With r²SCAN, we obtain for PtCu2 (P-3m1) a lowest Γ-point phonon frequency excluding acoustic modes (imaginary reported as negative) of 80.52 cm⁻¹. Calculations on In2S2Se (Immm) with optB88-vdW yield a formation energy from the elements of -0.5 eV atom⁻¹. Calculations on Nb3Sc2Zn (P4/mmm) with GGA-PBEsol yield an atomic volume of 18 Å^3/atom. Calculations on chromium disilicide (CrSi2) (P4/mmm) with rVV10 (remark: not the ground state) yield an atomic volume of 14 Å^3/atom. In the lab, CrSi2 (P6422) shows a volume of 12.02 Å³/atom (diffraction). With HSE06, we obtain for NaMgAs (F-43m) a theoretical bandgap of 1.7 eV. Calculations on AuCdCuZn (F-43m) with PET-OMat-S (machine-learned potential) yield a formation energy from the elements of -0.1 eV atom⁻¹. Calculations on magnesium antimonate (MgSb2O6) (P-31m) with r2SCAN0 yield a theoretical direct band gap of 5.576 eV. Experiment gives MgSb2O6 (P42/mnm) an optical gap of 4.05 eV (the middle of three measurements from 3.86 to 4.3 eV, at an unstated temperature). Calculations on CaAuZn2Pb (I4mm) with MACE-MPA-0 (machine-learned potential) yield a lowest Γ-point phonon frequency excluding acoustic modes (imaginary reported as negative) of 37.42 cm⁻¹. With r²SCAN, we obtain for half-Heusler YPdSb (F-43m) (-1.2% biaxial strain in the (001) plane) a mass density of 7.502 g/cm^3, a nearest-neighbor distance averaged over all atoms of 2.836 Å, a minimum first-shell coordination distance d_min of Pd of 2.836 Å, a maximum first-shell bond length around palladium of 2.836 Å and a lattice strain Δd/d0 of the (001) planes of 1.075 %. With HSE06, we obtain for Li4Mg2ZnCdAs4 (I-42m) a highest zone-center phonon frequency of the computed cell of 387.8 cm⁻¹ and a ΔE_mix vs. P-4m2 Li2MgZnAs2 and P-4m2 Li2MgCdAs2 of -0.282 meV/atom. Calculations on CdBe2S3 (I-4m2) with PET-OMAD-S (machine-learned potential) (remark: without LO-TO splitting) yield a highest Γ-point phonon frequency of 604 cm⁻¹. Calculations on Zr6Cr3CuIr2 (Cmmm) with GGA-PBEsol yield a lowest Γ-point phonon frequency excluding acoustic modes (imaginary reported as negative) of 80.95 cm⁻¹. Calculations on SrLaAg2Si2 (P-3m1) with MS-PBEl yield a N(E) within ~0.2 eV of EF of 0.366 states/eV per atom. Calculations on RhCu2Al3 (P-3m1) with HSE06 yield a formation energy from the elements of -0.6 eV atom⁻¹. Calculations on SrPd4Ag (F-43m) with r²SCAN yield a formation energy from the elements of -0.4 eV atom⁻¹. With r²SCAN, we obtain for Cs5F4Cl (C2/m) (remark: without LO-TO splitting) a highest Γ-point phonon frequency of 200 cm⁻¹.